formula; space group; measured; method; remark; heat of formation [eV atom⁻¹]
BeI2; I41/acd; BeI2 (phase not stated): formation enthalpy -0.665 eV/atom (298.15 K); AM05; it relaxed far from the starting structure; -0.5
sulvanite copper niobium selenide; -; -; r²SCAN-L; -; -0.6
rock-salt rubidium iodide; Fm-3m; formation enthalpy -330 kJ/mol (298 K, thermochemical table); PET-OMATPES (a learned potential that was trained on r²SCAN), at its own relaxed structure and not DFT's; -; -1.8
cubic MnPd; Pm-3m; -; PBE0; -; -0.7
triclinic FeGe(OH)6; P1; -; revPBE; -; -1.0
hexagonal RbSc(SeO3)2; P63mc; -; optB86b-vdW; -; -1.9
CeRu2Si2; I4/mmm; -; rVV10; -; -0.8
monoclinic tin niobate (SnNb2O6); C2/c; -; PBE0; -; -2.5
tetragonal HoAu2; I4/mmm; -; DFT (PBE); -; -0.9
TaFe2; P63/mmc; formation enthalpy -57.8 kJ/mol; HSE06, corrected for spin-orbit coupling; -; 0.0
pyrite-type nickel diselenide; -; formation enthalpy -0.376 eV per atom (give or take 0.044, at 298 K); vdW-DF2; -; -0.2
rock-salt CaTe; Fm-3m; formation enthalpy -272.1 kJ/mol; MS2; -; -1.7
antifluorite potassium selenide; -; formation enthalpy -394 kJ/mol, or -1.36 eV/atom (298 K, thermochemical tables); r²SCAN0; -; -1.3
α-GeTe; R3m; formation enthalpy -33.5 kJ/mol; r²SCAN0; -; 0.0
tetragonal CsAuCl3 perovskite; I4/mmm; -; BLYP; -; -1.1
C15 ZrMo2; -; formation enthalpy -17.4 kJ/mol, or -0.06011 eV/atom (powder, high-temperature direct synthesis calorimetry); HSEsol; -; -0.1